[SCAN+rVV10] CsRbZn2Sb2 (space group P-3m1) (remark: doubtful: it includes the strain energy of another functional's geometry): formation energy per atom = -0.43 eV atom⁻¹
[HISS] FeCoRuGe (space group P3m1), SL with (m, n) = (3, 3): calculated energy band gap = 0.00 eV
[DFT-LDA] Co2AsTe2, sheet, two layers, parallel, Te over Co: calculated energy band gap = 0.00 eV
[r2SCAN meta-GGA] LaCuHgAu (space group Amm2), SL with (m, n) = (1, 1): density ρ = 10.98 g/cm³, average nearest-neighbor distance ⟨d_NN⟩ = 2.858 Å, cell parameter a = 4.533 Å, lattice parameter b = 6.768 Å, lattice parameter c = 11.83 Å, mean separation ⟨d⟩ between gold and its 10 closest neighbors = 3.020 Å
[SevenNet-l3i5 (machine-learned potential)] Nb6InSn (space group P-4m2), SL with (m, n) = (2, 2): formation energy per atom = -0.08 eV atom⁻¹
[r2SCAN meta-GGA] CsKCAs2 (space group C2/m), SL with (m, n) = (2, 2): mean atomic volume = 36.7 Å³ per atom
[HSE06 hybrid DFT] SnGeS4 (space group P2221), 2 + 2 superlattice: conduction-band effective mass = 0.46 m0
[DFT-LDA] TiP-type molybdenum monocarbide: calculated energy band gap = 0.00 eV [experiment: MoC (phase not stated): band gap = 0 eV (a metal, no gap)]
[GGA-PBEsol] Fe2Co2Ni3Pd3 (space group Pm), SL with (m, n) = (1, 1): formation energy per atom = 0.04 eV atom⁻¹
[rev-vdW-DF2] Sn2SeS (space group P-1), 2 + 2 superlattice: mean atomic volume = 25.6 Å³ per atom
[HSE06 hybrid DFT] TlKCdO2 (space group I4mm): calculated energy band gap = 1.89 eV
[HSE06 hybrid DFT] AlB2-type yttrium diboride (space group P6/mmm): D(E) averaged from about 0.4 eV below to about 0.4 eV above E_F = 0.238 states/eV per atom, Hill-averaged shear modulus G_H = 166.5 GPa, polycrystalline Young's modulus (Hill) = 377.5 GPa, C11 = 389.6 GPa, C12 = 53.35 GPa, C13 = 71.41 GPa
[SevenNet-l3i5 (machine-learned potential)] titanium nitride (TiN) (space group P-62m): mean atomic volume = 10.6 Å³ per atom [experiment: TiN (Fm-3m): volume = 9.49 Å³/atom (diffraction)]
[r2SCAN meta-GGA] beta-tin (space group I41/amd): density ρ = 7.150 g/cm³, average nearest-neighbor distance ⟨d_NN⟩ = 3.044 Å, mean separation ⟨d⟩ between tin and its 6 closest neighbors = 3.094 Å [experiment: density = 7.28 g/cm³ (body-centred tetragonal)]
[MS2] TiNbCo4 (space group F-43m), SL with (m, n) = (1, 1): calculated energy band gap = 0.00 eV
[TASK] WHfS4 (space group Cmm2): D(E) averaged from about 0.4 eV below to about 0.4 eV above E_F = 0.433 states/eV per atom
[MACE-MPA-0 (machine-learned potential)] Sr6SnSiO2 (space group P4/mmm), SL with (m, n) = (1, 1): mean atomic volume = 26.6 Å³ per atom
[GGA-PBEsol] CrIr (space group Pmma): calculated energy band gap = 0.00 eV
[optB86b-vdW] zirconium diselenide (ZrSe2) (space group R3m): calculated energy band gap = 0.00 eV [experiment: ZrSe2 (P-3m1): band gap = 1.18 eV]
[MACE-MPA-0 (machine-learned potential)] TaTiMn4B2 (space group C2/m), SL with (m, n) = (2, 2): incompressibility = 220 GPa
[GGA-PBEsol] Ca2Mg4Se3S3 (space group P2/m), SL with (m, n) = (1, 1): formation energy per atom = -1.59 eV atom⁻¹
[GGA-PBEsol] MgCuAgSnTe4 (space group P222), SL with (m, n) = (1, 1): formation energy per atom = -0.25 eV atom⁻¹
[SevenNet-0 (machine-learned potential)] SrNiRuSiGe (space group P-4m2), SL with (m, n) = (2, 2): formation energy per atom = -0.61 eV atom⁻¹
[PET-OMat-S (machine-learned potential)] Sc3InS6 (space group R3): mean atomic volume = 21.7 Å³ per atom